Simulation summary

- CdO3Sn (C2/m): mBJ theoretical E_gap 2.3 eV [measured: CdO3Sn (perovskite): band gap 3.0 eV]
- cubic perovskite HfO3Pb: HSE03 theoretical E_gap 3.3 eV [measured: HfO3Pb (perovskite, Pbam): band gap 3.4 eV (optical measurement)]
- Co2NiSi (Fm-3m): DFT-PBE theoretical E_gap 0.0 eV
- ordered InSe0.5S0.5 (R3m): GW (G₀W₀@PBE) theoretical E_gap 1.1 eV